Relaxed structures from a DFT study of interstitial Ar in MgAl2O4 (Fd-3m)

They can include metastable forms and reference structures, such as a clean host or a free molecule. Learned potentials proposed many of the starting structures, and made any amorphous part.

A periodic cell (Al24ArMg12O48), relaxed in HSE06:
85
Lattice="-8.0847 -4.0424 4.0424 -4.0424 4.0424 8.0847 -4.0424 8.0847 -4.0424" pbc="T T T"
Al -3.991 6.246 -1.982
O -5.965 6.29 -2.01
O -10.021 4.083 -0.172
Al -6.112 6.147 -0.151
O -6.073 8.063 -0.21
Al -2.074 2.135 -0.07
Al -8.131 4.13 -0.143
O -8.055 6.063 -0.087
O -4.222 6.31 -0.138
O -4.007 2.013 -0.007
O -6.238 4.244 -0.038
Mg -7.142 1.103 0.906
Mg -7.146 9.184 0.94
Mg -11.141 5.162 0.991
Al -8.138 6.179 1.7
O -3.981 0.215 1.799
O -2.178 1.993 1.808
O -8.045 4.309 1.783
O -6.256 6.051 1.75
Al -2.078 0.09 1.92
O -10.16 2.066 1.924
Al -4.096 2.124 1.886
Al -6.088 4.151 1.859
Al -10.127 0.13 1.992
O -6.017 2.23 1.998
O -4.18 4.014 1.993
O -8.21 -0.032 2.068
O -12.285 4.093 2.132
O -8.181 7.963 2.114
O -10 6.298 2.251
Mg -5.141 -0.886 2.87
Mg -9.097 3.202 3.003
Mg -5.216 7.117 3.024
O -9.86 9.207 3.38
O -5.951 4.065 3.719
O -4.199 2.211 3.807
O -8.196 -1.803 3.901
O -9.991 -0.028 3.904
Al -6.132 2.168 3.866
Al -4.088 4.119 3.915
Al -8.118 0.098 3.977
O -8.059 1.966 4.027
Al -12.288 4.119 4.036
O -6.163 0.239 4.126
O -10.322 4.226 4.143
Ar -7.751 5.841 4.136
O -12.188 6.038 4.139
Al -10.396 6.031 4.141
O -6.295 8.318 4.138
Al -8.302 8.506 4.089
O -7.866 10.294 4.254
O -9.615 7.434 4.742
Mg -11.171 1.097 4.928
Mg -11.051 9.093 4.913
O -6.336 2.474 5.626
Mg -6.46 4.449 5.608
O -7.947 0.233 5.915
O -12.225 4.16 5.901
O -4.103 4.216 5.888
Al -6.064 0.135 5.984
Al -8.148 2.141 5.991
O -10.069 2.17 6.113
Al -10.254 4.037 6.087
O -8.336 4.029 6.143
O -10.484 5.807 6.134
Al -12.285 6.087 6.082
O -5.965 6.268 6.141
O -12.307 8.022 6.069
O -7.9 8.449 6.063
O -14.163 6.263 6.164
Mg -9.192 7.147 6.78
Mg -9.174 -0.895 6.971
Mg -5.118 2.908 7.118
O -8.279 2.191 7.926
Al -10.16 2.061 8.039
O -10.093 3.93 7.98
Al -8.191 4.122 8.015
O -6.238 4.255 8.033
O -12.34 6.277 7.953
O -10.3 0.161 8.141
O -12.08 1.977 8.127
Al -14.164 6.203 8.114
O -10.3 1.95 9.941
Al -10.192 0.068 10.055
Al -12.169 2.111 10.054

A periodic cell (Al24ArMg12O48, charge +4), relaxed in HSE06:
85
Lattice="-8.0847 -4.0424 4.0424 -4.0424 4.0424 8.0847 -4.0424 8.0847 -4.0424" pbc="T T T"
Al -4.037 6.061 -2.003
O -5.935 6.164 -1.901
Al -6.103 7.988 -1.948
Al -2.032 2.066 -0.218
O -4.106 6.179 -0.117
O -5.937 7.859 -0.058
O -9.952 3.926 -0.032
Al -8.048 4.064 0.043
Al -6.034 6.037 0.041
O -3.863 2.021 0.131
O -7.986 5.968 0.147
O -6.159 4.162 0.165
Mg -11.054 4.957 0.973
Mg -7.135 1.115 1.068
Mg -6.866 8.889 1.251
O -3.949 0.209 1.936
O -10.22 1.935 1.918
Al -4.204 2.089 1.911
Al -6.122 4.116 2.04
O -7.998 4.195 1.951
O -6.179 5.982 1.97
Al -8.119 6.096 2.032
O -10.185 6.245 2.141
O -8.257 7.99 2.132
O -8.187 -0.103 2.156
O -5.986 2.195 2.213
O -4.164 3.985 2.196
O -12.291 4.093 2.18
O -2.252 1.939 2.363
Mg -9.175 3.108 3.035
Mg -5.031 -0.944 3.088
Mg -5.025 7.107 3.053
O -2.557 2.052 3.737
O -10.014 -0.123 3.928
O -3.94 2.25 3.913
O -8.257 6.222 3.905
O -10.026 8.049 3.926
O -6.009 3.929 3.981
O -8.235 -1.884 4.072
Al -8.127 0.071 4.051
O -6.201 0.214 4.136
Al -6.317 2.066 4.06
Al -12.115 4.038 4.106
Al -4.261 4.21 4.057
Al -10.127 6.131 4.085
Al -8.127 8.131 4.053
O -6.184 8.224 4.126
O -8.105 1.974 4.171
O -10.227 4.217 4.184
O -12.035 5.977 4.2
O -7.976 10.058 4.173
Mg -7.159 5.127 5.021
Mg -11.075 1.065 5.087
Mg -11.132 9.137 5.068
O -7.978 0.209 5.93
O -6.193 2.015 5.926
O -3.843 4.187 5.888
O -7.958 8.202 5.94
O -12.026 4.207 5.994
O -10.223 6.037 5.965
Al -6.068 0.106 6.067
Al -8.12 2.122 6.104
Al -10.105 4.164 6.062
Al -12.122 6.119 6.089
O -5.887 6.172 6.082
O -8.188 4.034 6.212
O -14.044 6.254 6.224
O -12.255 8.039 6.22
O -10.011 2.26 6.258
Al -14.12 8.124 6.297
Mg -8.323 -1.611 6.437
Mg -5.053 3.088 7.09
Mg -9.104 7.144 7.066
Ar -9.661 0.117 7.902
O -8.18 2.292 8.028
O -9.971 4.162 8.024
O -12.238 6.22 7.994
Al -10.084 2.403 8.141
Al -8.042 4.147 8.095
Al -14.135 6.062 8.119
O -11.919 1.944 8.189
O -6.136 4.298 8.284
O -10.184 1.935 9.993
Al -12.074 2.083 10.106
Al -14.157 4.095 10.072

A periodic cell (Al24ArMg12O48, charge -2), relaxed in HSE06:
85
Lattice="-8.0847 -4.0424 4.0424 -4.0424 4.0424 8.0847 -4.0424 8.0847 -4.0424" pbc="T T T"
Al -3.899 6.135 -1.99
O -5.753 6.2 -1.974
Al -6.006 8.064 -1.987
O -10.105 3.739 -0.215
O -7.58 5.925 -0.212
Al -5.846 6.01 -0.074
O -3.991 6.259 -0.091
O -5.875 7.947 -0.131
Al -2.018 2.016 0.021
Al -8.311 4.222 0.009
O -5.866 4.174 0.119
O -3.894 1.878 0.154
Mg -11.183 4.906 0.753
O -9.48 5.732 0.906
Mg -7.03 9.055 0.92
Mg -7.069 1.045 1.003
O -7.838 4.114 1.806
O -6.091 5.977 1.847
Al -7.961 6.075 1.804
O -10.114 1.945 1.949
O -2.086 1.913 1.947
Al -5.974 4.069 1.912
O -8.251 7.93 1.915
Al -10.077 0.019 2.046
O -3.902 0.09 1.995
Al -4.003 2.003 2.048
O -8.192 -0.111 2.13
O -5.906 2.156 2.079
O -4.064 3.922 2.172
O -12.124 4.009 2.181
Ar -10.834 6.445 2.606
Mg -9.111 3.223 2.998
Mg -5.109 7.009 3.115
Mg -5.073 -1.128 3.253
O -9.846 8.796 3.599
O -8.165 6.099 3.715
O -5.945 4.016 3.826
O -8.225 -1.868 3.939
O -4.169 2.146 3.936
Al -6.14 2.153 3.905
O -9.988 -0.111 3.951
Al -8.12 0.087 4.028
O -6.23 0.256 4.105
O -8.051 2.024 4.072
Al -4.059 4.037 4.066
Al -12.112 4.098 4.144
Al -8.227 8.109 4.178
O -6.234 8.134 4.194
O -7.862 10.037 4.239
O -10.184 4.263 4.324
O -12.257 5.907 4.42
Al -9.82 6.064 4.729
Mg -7.059 5.034 5.039
Mg -11.089 1.007 5.071
Mg -11.004 9.008 5.142
O -6.246 2.221 5.736
O -8.045 0.302 5.905
Al -5.955 0.444 5.919
O -4 4.104 5.989
Al -8.133 2.12 6.052
O -12.059 4.03 6.058
Al -14.212 7.969 6.064
O -7.853 8.29 6.075
O -8.246 3.979 6.244
Al -12.216 6.008 6.212
O -14.115 6.057 6.201
O -5.965 6.163 6.188
O -12.302 7.938 6.217
O -10.015 2.112 6.26
Al -10.208 3.936 6.268
O -10.345 5.728 6.441
Mg -9.021 7.068 7.039
Mg -9.098 -0.973 7.137
Mg -5.113 2.862 7.18
O -8.17 2.112 8.03
O -12.322 6.133 8.041
O -9.983 3.823 8.145
Al -14.151 5.976 8.099
O -10.238 0.086 8.246
Al -10.064 1.973 8.21
Al -8.074 4.005 8.187
O -6.137 4.147 8.239
O -12.01 1.886 8.254
O -10.239 1.841 10.085
Al -12.136 2.001 10.136

A periodic cell (Al24ArMg12O48, charge -4), relaxed in HSE06:
85
Lattice="-8.0847 -4.0424 4.0424 -4.0424 4.0424 8.0847 -4.0424 8.0847 -4.0424" pbc="T T T"
Al -4.177 5.926 -2.172
O -4.306 7.763 -2.225
O -6.07 5.999 -2.11
O -4.293 6.027 -0.365
O -6.01 7.834 -0.361
Al -6.076 5.975 -0.201
Al -1.992 2.058 -0.013
O -10.024 4.052 0.033
O -7.866 5.931 -0.002
O -3.898 1.923 0.07
Al -8.101 4.091 0.069
O -6.179 4.094 0.084
Mg -6.643 9.246 0.839
Mg -7.047 0.999 0.873
Mg -11.128 5.199 1.234
O -5.958 5.95 1.669
O -9.676 6.458 1.652
Al -2.074 -0.116 1.875
O -3.923 0.129 1.861
O -2.123 1.95 1.851
Al -5.982 4.11 1.937
Al -7.879 6.235 1.877
O -7.885 8.155 1.908
Al -10.098 0.068 2.048
O -10.294 1.957 2.04
Al -3.994 2.058 1.973
O -5.885 2.207 2.039
O -7.92 4.285 1.976
O -8.16 -0.075 2.12
O -3.997 3.995 2.089
Mg -4.996 -0.996 3.086
Mg -9.196 3.175 3.077
Mg -5.306 6.928 3.246
Al -11.685 6.401 3.563
O -7.314 6.428 3.646
Al -12.129 3.929 3.686
O -9.665 8.311 3.658
O -8.176 -1.845 3.932
Al -8.002 0.102 3.948
Al -6.024 2.118 3.932
O -4.068 2.182 3.875
O -5.872 3.995 3.863
Al -7.874 8.17 3.852
O -9.974 -0.031 3.977
O -6.109 0.289 3.969
O -7.946 2.054 4.055
Al -4.005 4.055 4.094
O -7.889 10.017 4.13
Ar -9.477 5.654 4.249
O -6.048 8.397 4.283
O -10.57 3.387 4.552
O -12.555 5.362 4.732
Mg -11.16 8.757 4.843
Mg -11.116 1.369 4.932
Mg -7.01 5.084 5.032
O -7.84 0.25 5.747
O -6.112 2.064 5.801
Al -5.834 0.13 5.912
O -7.968 8.101 5.872
Al -8.004 2.074 6.025
O -3.949 4.163 6.036
O -8.248 3.939 6.144
O -5.931 6.219 6.196
Al -14.133 8.07 6.205
Al -10.3 3.958 6.29
O -12.263 7.93 6.308
O -9.891 1.816 6.375
Al -12.206 5.883 6.424
O -14.104 6.247 6.415
O -10.39 5.784 6.544
Mg -9.543 -0.324 6.554
O -12.03 4.046 6.728
Mg -5.029 2.969 7.113
Mg -9.102 7.057 7.062
O -8.068 2.122 7.955
O -9.88 3.773 8.13
Al -8.062 4.021 8.056
O -6.198 4.179 8.096
Al -10.021 1.947 8.22
O -10.243 0.075 8.337
O -12.005 1.866 8.298
Al -14.161 6.206 8.264
O -12.329 6.311 8.266
O -10.178 1.893 10.084
Al -12.098 2.021 10.157

A periodic cell (Al24ArMg12O48, charge -3, net moment 1 μB), relaxed in HSE06:
85
Lattice="-8.0847 -4.0424 4.0424 -4.0424 4.0424 8.0847 -4.0424 8.0847 -4.0424" pbc="T T T"
Al -4.1 6.01 -2.075
O -6 6.093 -2.074
Al -6.04 8.043 -2.065
O -4.322 5.983 -0.26
Al -6.112 5.934 -0.187
O -6.046 7.811 -0.224
Al -1.981 2.032 -0.016
O -10.027 4.028 0.025
O -7.897 5.897 -0.01
O -3.897 1.901 0.062
Al -8.112 4.057 0.06
O -6.197 4.052 0.063
Mg -7.013 1.031 0.929
Mg -6.738 9.267 0.852
Mg -11.136 5.23 1.184
O -6.022 5.9 1.68
O -9.687 6.434 1.669
O -3.908 0.127 1.88
O -2.13 1.925 1.865
Al -5.997 4.086 1.931
Al -7.896 6.211 1.891
O -7.923 8.158 1.943
Al -10.093 0.048 2.04
O -10.266 1.928 2.043
Al -3.994 2.044 1.973
O -5.874 2.205 2.046
O -7.938 4.237 1.957
O -8.157 -0.07 2.12
O -12.256 3.851 2.144
O -3.962 3.984 2.084
Mg -4.991 -1 3.075
Mg -9.145 3.117 3.055
Mg -5.328 6.91 3.204
Al -11.716 6.624 3.489
O -7.355 6.425 3.668
O -9.689 8.33 3.681
O -5.868 4 3.848
O -8.166 -1.848 3.913
Al -6.01 2.118 3.946
O -4.079 2.189 3.873
Al -7.9 8.177 3.903
O -9.956 -0.057 4.005
Al -7.984 0.096 3.958
O -6.094 0.279 3.985
O -7.915 2.041 4.056
Al -4.003 4.069 4.072
Al -12.258 3.793 4.151
Ar -9.555 5.647 4.179
O -7.891 10.074 4.199
O -6.037 8.383 4.255
O -10.496 3.381 4.454
O -12.524 5.522 4.573
Mg -11.075 1.336 4.916
Mg -11.11 8.87 4.908
Mg -7.009 5.078 5.024
O -7.847 0.275 5.765
O -6.097 2.069 5.809
Al -5.818 0.133 5.917
O -7.963 8.123 5.894
Al -7.981 2.085 6.029
O -3.936 4.169 6.009
O -12.129 3.88 6.237
Al -10.272 3.903 6.228
O -8.232 3.946 6.15
O -5.927 6.214 6.194
Al -14.137 8.076 6.181
Al -12.216 5.93 6.32
O -12.258 7.926 6.283
Mg -9.642 -0.303 6.449
O -9.885 1.853 6.353
O -14.101 6.236 6.382
O -10.435 5.711 6.514
Mg -9.12 7.009 7.028
Mg -5.013 2.978 7.107
O -8.072 2.149 7.971
O -9.938 3.779 8.09
Al -8.047 4.021 8.081
Al -10.016 1.952 8.207
O -6.135 4.173 8.157
Al -14.156 6.184 8.245
O -12.326 6.246 8.196
O -10.227 0.082 8.3
O -12.003 1.896 8.271
O -10.175 1.893 10.069
Al -12.093 2.031 10.137

A periodic cell (Al24ArMg12O48, charge +4), relaxed in DD-RSH-CAM with forces of up to 0.23 eV/Å left:
85
Lattice="-8.0847 -4.0424 4.0424 -4.0424 4.0424 8.0847 -4.0424 8.0847 -4.0424" pbc="T T T"
Al -4.036 6.054 -2.006
O -5.928 6.173 -1.898
Al -6.098 7.987 -1.945
Al -2.026 2.065 -0.23
O -4.11 6.189 -0.127
O -5.928 7.857 -0.057
O -9.958 3.929 -0.031
Al -8.054 4.068 0.042
Al -6.036 6.044 0.041
O -3.853 2.017 0.14
O -6.169 4.175 0.166
O -7.985 5.967 0.155
Mg -11.056 4.963 0.977
Mg -7.131 1.114 1.061
Mg -6.858 8.89 1.251
O -3.941 0.212 1.932
O -10.224 1.931 1.914
Al -4.205 2.09 1.913
O -7.991 4.198 1.944
Al -10.112 0.055 1.989
Al -6.12 4.116 2.033
O -6.182 5.978 1.965
Al -8.111 6.096 2.035
O -8.254 7.985 2.136
O -8.188 -0.104 2.155
O -5.982 2.197 2.216
O -4.177 3.992 2.191
O -12.295 4.102 2.188
O -10.19 6.249 2.152
O -2.254 1.929 2.392
Mg -9.172 3.105 3.033
Mg -5.028 7.113 3.049
Mg -5.032 -0.945 3.085
O -2.574 2.037 3.738
O -10.011 -0.128 3.921
O -3.933 2.272 3.879
O -8.258 6.225 3.903
O -10.018 8.044 3.924
Al -8.128 0.061 4.049
O -6.007 3.921 3.974
Al -4.271 4.215 4.048
O -8.24 -1.884 4.069
O -6.206 0.217 4.136
Al -6.324 2.062 4.06
Al -12.11 4.043 4.107
Al -10.124 6.127 4.09
Al -8.126 8.129 4.055
O -6.185 8.23 4.136
O -8.1 1.966 4.172
O -10.225 4.214 4.188
O -12.021 5.972 4.209
O -7.974 10.052 4.177
Mg -7.163 5.12 5.021
Mg -11.08 1.07 5.078
Mg -11.128 9.137 5.07
O -7.971 0.204 5.921
O -6.201 2.006 5.921
O -3.838 4.194 5.876
O -7.954 8.204 5.938
O -12.02 4.213 5.993
O -10.224 6.034 5.968
Al -6.068 0.101 6.065
Al -8.121 2.117 6.105
Al -10.104 4.166 6.058
Al -12.121 6.122 6.094
O -5.888 6.174 6.081
O -8.193 4.027 6.219
O -14.04 6.252 6.236
O -12.264 8.039 6.224
O -10.003 2.265 6.26
Al -14.122 8.118 6.308
Mg -8.32 -1.6 6.464
Mg -5.054 3.081 7.088
Mg -9.105 7.147 7.071
Ar -9.67 0.112 7.903
O -8.188 2.293 8.024
O -9.966 4.153 8.018
O -12.243 6.228 7.996
Al -10.085 2.405 8.134
Al -8.039 4.144 8.1
Al -14.136 6.065 8.122
O -11.921 1.941 8.191
O -6.139 4.304 8.286
O -10.194 1.929 9.982
Al -12.078 2.088 10.098

A periodic cell (Al24ArMg12O48, charge +3, net moment 1 μB), relaxed in DD-RSH-CAM with forces of up to 0.29 eV/Å left:
85
Lattice="-8.0847 -4.0424 4.0424 -4.0424 4.0424 8.0847 -4.0424 8.0847 -4.0424" pbc="T T T"
Al -3.965 6.018 -1.955
Al -5.788 8.079 -1.961
O -5.897 6.223 -1.879
O -9.934 4.049 -0.075
O -4.112 6.205 -0.068
O -5.896 8 -0.1
Al -8.009 4.07 0.025
Al -6.02 6.084 0.04
Al -1.925 2.066 0.08
O -3.822 1.884 0.205
O -6.116 4.188 0.153
O -7.919 5.961 0.169
Mg -7.029 9.127 1.033
Mg -11.106 4.963 1.155
Mg -7.292 1.267 1.319
O -7.909 4.174 1.939
O -6.13 6.008 1.947
O -2.137 1.835 1.989
O -10.141 1.905 1.953
O -9.951 6.25 2.041
Al -10.08 -0.005 2.08
Al -3.976 2.313 2.053
Al -6.032 4.129 2.06
Al -8.012 6.124 2.052
O -5.855 2.207 2.167
O -12.132 3.887 2.216
O -4.094 4.066 2.175
O -8.166 8.042 2.166
Ar -4.265 -0.19 2.267
O -8.218 -0.124 2.255
Mg -9.059 3.092 3.043
Mg -4.977 7.117 3.064
Mg -5.667 -1.62 3.735
O -4.104 2.183 3.927
O -5.908 3.959 3.949
O -8.19 6.231 3.914
O -9.976 8.034 3.935
O -8.083 -1.908 4.026
O -9.966 -0.122 4.045
Al -10.083 6.157 4.021
Al -8.084 0.053 4.118
Al -6.023 2.071 4.079
Al -12.087 4.062 4.102
Al -4.042 4.07 4.121
O -10.189 4.22 4.085
Al -8.036 8.119 4.066
O -6.192 0.172 4.226
O -7.959 1.947 4.162
O -11.972 5.967 4.159
O -6.125 8.194 4.211
O -7.903 10.013 4.224
Mg -6.985 5.165 4.978
Mg -11.047 1.115 5.098
Mg -11.101 9.16 5.079
Al -10.038 4.134 5.861
O -10.155 6.002 5.905
O -7.984 0.196 6.017
O -6.176 1.98 5.987
Al -8.067 2.06 6.045
O -3.901 4.136 5.995
O -11.916 4.203 5.977
O -7.921 8.193 6.003
Al -6.029 0.093 6.111
O -8.138 4.005 6.052
Al -12.075 6.116 6.081
Al -14.117 8.06 6.109
O -13.992 6.195 6.23
O -12.198 7.998 6.193
O -9.965 2.292 6.265
O -5.916 6.155 6.283
Mg -9.055 -1.007 7.109
Mg -4.969 3.001 7.112
Mg -9.066 7.088 7.118
Al -7.82 4.131 7.779
O -9.746 4.597 7.928
O -8.219 2.338 8.006
O -12.221 6.231 8.001
Al -10.093 1.892 8.141
Al -14.104 6.058 8.123
O -10.181 0.095 8.225
O -12.015 1.88 8.259
O -6.104 4.141 8.3
O -10.531 3.728 8.436
O -10.226 1.857 10.046
Al -12.121 2 10.15

A periodic cell (Al24ArMg12O48, charge +1, net moment 1 μB), relaxed in DD-RSH-CAM with forces of up to 0.16 eV/Å left:
85
Lattice="-8.0847 -4.0424 4.0424 -4.0424 4.0424 8.0847 -4.0424 8.0847 -4.0424" pbc="T T T"
Al -4.01 6.215 -1.998
O -5.968 6.289 -1.999
O -10.021 4.061 -0.17
O -4.218 6.289 -0.155
O -6.049 8.05 -0.198
Al -2.072 2.134 -0.057
Al -8.134 4.126 -0.126
O -8.046 6.061 -0.072
Al -6.104 6.147 -0.134
O -4 2.006 0.017
O -6.246 4.256 -0.007
Mg -7.14 1.099 0.934
Mg -7.129 9.188 0.937
Mg -11.159 5.148 0.973
Al -8.128 6.175 1.698
O -3.978 0.21 1.803
O -2.185 1.983 1.814
O -8.042 4.314 1.796
O -6.265 6.054 1.775
Al -2.08 0.09 1.936
O -10.187 2.037 1.9
Al -4.099 2.121 1.905
Al -6.096 4.149 1.898
Al -10.125 0.11 1.99
O -6.015 2.234 2.025
O -4.194 4.016 2.019
O -8.225 -0.033 2.08
O -12.29 4.059 2.114
O -8.203 7.975 2.144
O -9.999 6.296 2.219
Mg -5.139 -0.891 2.878
Mg -9.108 3.169 2.99
Mg -5.166 7.132 3
O -9.962 9.134 3.399
O -4.197 2.213 3.819
O -5.958 4.042 3.766
O -8.208 -1.792 3.902
O -10.008 -0.027 3.893
Al -6.118 2.159 3.892
Al -4.088 4.121 3.928
Al -8.134 0.105 3.974
Al -12.268 4.105 4.02
O -6.172 0.235 4.122
O -8.038 1.977 4.055
O -10.32 4.239 4.11
O -12.188 6.03 4.121
Al -10.419 6.041 4.071
O -6.27 8.309 4.124
Al -8.182 8.472 4.058
Ar -7.817 5.855 4.199
O -7.87 10.233 4.219
O -9.731 7.593 4.546
Mg -11.17 1.096 4.957
Mg -11.145 9.168 4.976
Mg -6.447 4.432 5.633
O -6.297 2.39 5.698
Al -6.097 0.095 5.937
O -7.96 0.231 5.903
O -12.164 4.2 5.89
O -4.099 4.224 5.895
Al -8.163 2.133 6
O -10.397 5.884 5.999
O -7.922 8.389 5.98
O -10.066 2.195 6.112
Al -10.219 4.072 6.058
Al -12.254 6.109 6.059
O -12.309 8.028 6.089
O -8.309 4.007 6.151
O -14.138 6.266 6.159
O -5.956 6.26 6.159
Mg -9.177 7.165 6.881
Mg -9.191 -0.893 6.976
Mg -5.082 2.949 7.145
O -8.306 2.209 7.928
O -10.09 3.97 7.946
O -12.308 6.273 7.931
Al -10.18 2.085 8.033
Al -8.191 4.127 8.023
O -6.24 4.251 8.039
O -10.307 0.176 8.149
O -12.079 1.979 8.136
Al -14.141 6.199 8.094
O -10.303 1.956 9.938
Al -10.184 0.072 10.053
Al -12.167 2.115 10.06

A periodic cell (Al24ArMg12O48), relaxed in DD-RSH-CAM with forces of up to 0.15 eV/Å left:
85
Lattice="-8.0847 -4.0424 4.0424 -4.0424 4.0424 8.0847 -4.0424 8.0847 -4.0424" pbc="T T T"
Al -3.994 6.241 -1.988
O -5.963 6.295 -2.001
O -10.02 4.075 -0.178
O -6.06 8.057 -0.209
Al -2.072 2.134 -0.066
Al -8.134 4.127 -0.14
O -8.051 6.058 -0.084
Al -6.108 6.144 -0.148
O -4.222 6.311 -0.149
O -4 2.007 0.006
O -6.246 4.249 -0.029
Mg -7.145 1.105 0.912
Mg -7.138 9.183 0.936
Mg -11.15 5.155 0.982
O -6.26 6.046 1.747
Al -8.135 6.176 1.688
O -3.979 0.218 1.8
O -2.181 1.988 1.807
O -8.043 4.313 1.78
Al -2.078 0.09 1.929
O -10.17 2.063 1.912
Al -4.098 2.126 1.89
Al -6.087 4.15 1.866
Al -10.134 0.127 1.99
O -6.015 2.232 2.01
O -4.181 4.012 1.997
O -8.221 -0.034 2.073
O -12.286 4.082 2.133
O -8.189 7.953 2.101
O -9.998 6.299 2.249
Mg -5.139 -0.887 2.875
Mg -9.104 3.191 2.994
Mg -5.209 7.121 3.017
O -9.854 9.195 3.371
O -5.935 4.053 3.721
O -4.196 2.216 3.806
O -8.197 -1.792 3.903
O -9.995 -0.029 3.899
Al -6.128 2.175 3.876
Al -4.086 4.12 3.916
Al -8.125 0.105 3.976
O -8.057 1.969 4.03
Al -12.281 4.113 4.034
O -6.17 0.25 4.132
O -10.318 4.234 4.146
Ar -7.742 5.831 4.133
O -12.178 6.032 4.14
Al -10.398 6.028 4.144
O -6.298 8.317 4.141
Al -8.311 8.505 4.086
O -7.871 10.277 4.248
O -9.606 7.423 4.728
Mg -11.171 1.099 4.935
Mg -11.045 9.106 4.907
O -6.348 2.486 5.628
Mg -6.462 4.447 5.605
O -7.947 0.247 5.911
O -12.219 4.164 5.893
O -4.098 4.224 5.884
Al -6.068 0.127 5.98
Al -8.151 2.149 5.994
O -7.902 8.452 6.049
O -10.068 2.184 6.116
Al -10.247 4.046 6.089
O -10.485 5.808 6.122
Al -12.279 6.087 6.081
O -12.306 8.018 6.078
O -8.333 4.023 6.161
O -14.152 6.269 6.159
O -5.956 6.26 6.157
Mg -9.196 7.152 6.776
Mg -9.176 -0.894 6.976
Mg -5.131 2.902 7.123
O -8.288 2.198 7.923
O -12.347 6.276 7.946
Al -10.163 2.071 8.039
O -10.091 3.935 7.977
Al -8.19 4.122 8.021
O -6.242 4.257 8.045
O -10.304 0.173 8.142
O -12.078 1.975 8.132
Al -14.17 6.198 8.107
O -10.305 1.951 9.939
Al -10.187 0.071 10.053
Al -12.17 2.112 10.058

A periodic cell (Al24ArMg12O48, charge -2), relaxed in DD-RSH-CAM with forces of up to 0.11 eV/Å left:
85
Lattice="-8.0847 -4.0424 4.0424 -4.0424 4.0424 8.0847 -4.0424 8.0847 -4.0424" pbc="T T T"
O -5.833 6.196 -1.984
Al -3.915 6.211 -1.95
Al -6.068 8.055 -2.032
O -6.059 7.809 -0.183
O -9.901 4.002 -0.119
Al -7.976 3.987 -0.142
O -7.79 5.828 -0.102
Al -5.99 5.986 -0.111
O -4.127 6.239 -0.085
Al -2 2.011 -0.014
O -6.01 4.107 -0.014
O -3.903 1.885 0.098
Mg -11.061 5.103 0.941
Mg -7.08 1.047 1.021
Mg -6.847 9.147 0.962
O -9.708 6.405 1.372
O -7.83 3.991 1.63
O -6.126 5.878 1.825
Al -8.01 5.972 1.823
O -3.94 0.083 1.9
O -2.134 1.88 1.868
Al -5.986 4.017 1.888
Al -4.014 1.996 2.005
O -10.082 2.055 1.989
O -8.184 -0.088 2.149
Al -10.064 0.093 2.078
O -5.885 2.148 2.076
O -4.076 3.915 2.103
O -12.192 4.051 2.203
O -7.987 7.954 2.169
Mg -8.983 3.329 3.071
Mg -5.203 7.001 3.118
Mg -5.072 -1.068 3.2
Ar -10.936 6.559 3.431
O -8.2 5.275 3.52
O -9.782 8.719 3.679
O -5.862 3.945 3.835
O -8.193 -1.878 3.93
O -9.96 -0.105 3.95
O -4.079 2.141 3.902
Al -8.071 0.072 4.041
O -6.175 0.296 4.042
Al -6.062 2.107 3.952
Al -4.021 4.035 4.042
O -8.005 2.001 4.117
Al -12.267 4.036 4.14
Al -8.101 8.277 4.181
O -6.188 8.229 4.264
O -7.825 10.178 4.295
O -10.336 4.127 4.358
O -12.867 5.723 4.417
Al -9.317 5.729 4.738
Mg -11.101 1.033 5.016
Mg -11.072 9.168 5.026
Mg -6.916 4.971 5.064
O -6.175 2.073 5.778
O -7.999 0.188 5.903
Al -5.816 0.162 5.915
Al -8.089 2.052 6.021
O -3.959 4.158 5.982
O -12.164 4.037 6.071
Al -12.3 5.975 6.115
O -12.221 7.905 6.078
Al -14.18 8.079 6.117
O -7.843 8.438 6.123
O -10.029 2.098 6.24
Al -10.324 3.915 6.211
O -8.262 3.97 6.169
O -10.406 5.802 6.174
O -5.919 6.191 6.192
O -14.171 6.234 6.367
Mg -8.952 7.065 6.936
Mg -9.241 -0.993 7.071
Mg -5.058 2.893 7.135
O -8.207 2.157 7.953
O -10.027 3.878 8.042
O -12.264 6.142 7.952
Al -10.1 2.007 8.148
Al -8.097 4.043 8.09
O -10.238 0.142 8.244
O -12.032 1.903 8.235
O -6.169 4.137 8.181
Al -14.106 6.163 8.195
O -10.221 1.903 10.036
Al -12.128 2.028 10.13
